* C12H16CuN4O4(011) slab (space group No. 14), terminated by H over 4 H (out of CH4), C (out of CH4) and C2H, from the bulk band edges: r2SCAN+rVV10 EA 2.65 eV
* Nb2VO6 (space group P42/mnm), (110) surface, ending in 3 O over Nb4V2O6, from the bulk band edges: DFT (r2SCAN) EA 4.32 eV
* Ca2MgMoO6(001) slab (space group No. 14), terminated by Ca2O2 over 2 O, from the bulk band edges: hybrid DFT (HSE06) EA 2.12 eV
* Bi2ZnF12 (space group P-1), (001) surface, ending in F over F and F, from the bulk band edges: hybrid DFT (HSE06) EA 7.87 eV
* Y2MnCrO6(10-1) slab (space group No. 14), terminated by 2 O over O, from the bulk band edges: hybrid DFT (HSE06) EA 3.33 eV
* Cs2P3(110) slab (space group No. 69), terminated by Cs over 2 P, from the bulk band edges: r2SCAN+rVV10 EA 1.70 eV
* Sr3MoN4(001) slab (space group No. 15), terminated by Sr over N, from the bulk band edges: DFT (r2SCAN) EA 0.79 eV
* Sr3MgPtO6(01-12) slab (space group No. 167), terminated by a half layer of SrMg over O, from the bulk band edges: DFT (r2SCAN) EA -0.54 eV
* Rb3Cu2Cl7(001) slab (space group No. 68), terminated by 2 Cl over Rb3Cu2Cl3, from the bulk band edges: r2SCAN+rVV10 EA 5.89 eV
* CdZnS2 (space group Cm), (30-1) surface, ending in Cd2Zn2S3 over S, from the bulk band edges: DFT (r2SCAN) EA 4.39 eV
* ordered ZnSn0.5Ge0.5P2(110) slab (space group No. 82), terminated by P over ZnGe, from the bulk band edges: hybrid DFT (HSE06) EA 3.86 eV
* 2H-WS2 (space group P63/mmc), (0001) surface, ending in S over W, from the bulk band edges: r2SCAN+rVV10 EA 4.08 eV [lab value: WS2 (R3m): electron affinity = 3.62 eV (film, 1 layer, inverse photoemission with UPS)]
* chondrodite (Mg5Si2O8F2), (001) surface, terminated by O over MgO, from the bulk band edges: DFT (r2SCAN) EA 2.12 eV
* PN2H (space group P212121), (001) surface, ending in N over H, from the bulk band edges: DFT (r2SCAN) EA 2.25 eV
* AgCd2AlS4 (space group I-42m), (110) surface, ending in AgAlS2 over S, from the bulk band edges: hybrid DFT (HSE06) EA 4.23 eV
* KInP2O7(001) slab (space group No. 14), terminated by a half layer of O over O, from the bulk band edges: hybrid DFT (HSE06) EA 2.58 eV
* melilite-type Y2Be2GeO7(101) slab, terminated by Y over O, from the bulk band edges: hybrid DFT (HSE06) EA 1.08 eV
* Ag2FeGeSe4(010) slab (space group No. 31), terminated by Ag2Se2 over FeGeSe, from the bulk band edges: DFT (r2SCAN) EA 4.56 eV
* wurtz-stannite AgCd2GaSe4(010) slab, terminated by Cd2Se2 over GaSe, from the bulk band edges: r2SCAN+rVV10 EA 4.99 eV
* BiAsS3(001) slab (space group No. 62), terminated by S over Bi, from the bulk band edges: r2SCAN+rVV10 EA 4.60 eV
* Pd3PtS4 (space group P42/m), (100) surface, ending in half a plane of Pd over Pd and 2 S, from the bulk band edges: hybrid DFT (HSE06) EA 4.98 eV
* BaGa(BO3)F2 (space group P63/m), (0001) surface, ending in F over Ba, from the bulk band edges: DFT (r2SCAN) EA 0.40 eV
* Ba4FeTaO8(010) slab (space group No. 65), terminated by Ba2O2 over FeTaO4, from the bulk band edges: hybrid DFT (HSE06) EA 0.62 eV
* BiSc2IrO8(010) slab (space group No. 65), terminated by 2 O over BiSc2IrO4, from the bulk band edges: DFT (r2SCAN) EA 5.96 eV